DFT results

Crystal & Symmetry & Case & Method & E$_{f}$ [eV atom⁻¹] & observed \\
\hline
Sc$_{2}$NiB$_{2}$ & Cmmm & - & DFT (r2SCAN) & -0.6 & - \\
Ca$_{2}$C & P4/mmm & - & DFT (r2SCAN) & -0.1 & - \\
GaGe$_{2}$Sb & R3m & - & DFT (r2SCAN) & -0.1 & - \\
Ir$_{3}$Sn$_{7}$ & Im$\bar{3}$m & - & r²SCAN+rVV10 & -0.3 & - \\
Cs$_{2}$Te$_{3}$ & Cmc2$_{1}$ & - & r²SCAN+rVV10 & -0.9 & - \\
RaBa$_{2}$Cl$_{6}$ & P$\bar{6}$2m & - & r²SCAN+rVV10 & -3.0 & - \\
LuInGaAl & Pmmm & - & DFT (r2SCAN) & -0.4 & - \\
TaCoGe & F$\bar{4}$3m & - & DFT (r2SCAN) & -0.5 & - \\
BaTeO$_{3}$ & R3c & - & optB86b-vdW & -2.1 & - \\
PdAu$_{2}$O$_{4}$ & Cmmm & - & DFT (PBEsol) & -0.2 & - \\
Pb$_{2}$(CN$_{2}$)S & C2/m & - & r²SCAN+rVV10 & -0.2 & - \\
Li$_{3}$B$_{2}$ & P6$_{3}$/mmc & - & r²SCAN+rVV10 & -0.1 & - \\
YNbCo$_{2}$Ge$_{4}$ & Immm & - & DFT (r2SCAN) & -0.5 & - \\
Cs2BiCuBr6 & Fm-3m & - & r²SCAN+rVV10 & -1.3 & - \\
NaI$_{2}$O$_{4}$F$_{3}$ & C2/m & - & DFT (r2SCAN) & -1.1 & - \\
NaSbP$_{2}$S$_{6}$ & P2$_{1}$ & - & r²SCAN+rVV10 & -0.5 & - \\
Hg$_{2}$SCN & C2/m & - & r²SCAN+D4 & 0.2 & - \\
Y$_{2}$S$_{3}$ & I$\bar{4}$2d & spin-paired calculation & r²SCAN+rVV10 & -2.4 & Y2S3 (P21/m): formation enthalpy -1180 kJ/mol, or -2.446 eV/atom (298 K) \\
double perovskite Cs$_{2}$BiAuBr$_{6}$ & - & - & r²SCAN+rVV10 & -1.2 & - \\
LuGaGeO$_{5}$ & Pbam & - & DFT (r2SCAN) & -2.6 & - \\
Hf$_{3}$Rh$_{3}$Ge$_{2}$Si & P$\bar{6}$2m & - & DFT (r2SCAN) & -1.0 & - \\
LiMgIrAl & F-43m & - & DFT (r2SCAN) & -0.6 & - \\
La$_{4}$NiN$_{4}$ & I4/mmm & - & DFT (r2SCAN) & -1.4 & - \\
BaCaPd & I4mm & - & DFT (PBEsol) & -0.4 & - \\
ordered PtHg$_{0.5}$Zn$_{0.5}$ & P4/mmm & - & DFT (r2SCAN) & -0.3 & - \\
Mg$_{2}$Ir$_{3}$Ge & P6$_{3}$/mmc & - & DFT (PBEsol) & -0.3 & - \\
PON & Cc & - & hybrid DFT (HSE06) & -1.2 & PON (alloy, I-42d): formation enthalpy -371.7 kJ/mol, or -1.284 eV/atom (298 K, high-temperature solution calorimetry in sodium molybdate melt) \\
CaGa$_{3}$ & Cmcm & - & r²SCAN+rVV10 & -0.5 & - \\
B$_{2}$O$_{3}$ & Fdd2 & - & DFT (r2SCAN) & -2.5 & B2O3 (phase not stated): formation enthalpy -302 kcal/mol (298 K, crystalline) \\
Y$_{2}$AuIn & Fm$\bar{3}$m & - & DFT (r2SCAN) & -0.7 & - \\
Hf$_{2}$NbIn & Fm$\bar{3}$m & - & r²SCAN+rVV10 & -0.1 & - \\
Hg2Mo3Te3 & Cmcm & - & r²SCAN+rVV10 & -0.2 & - \\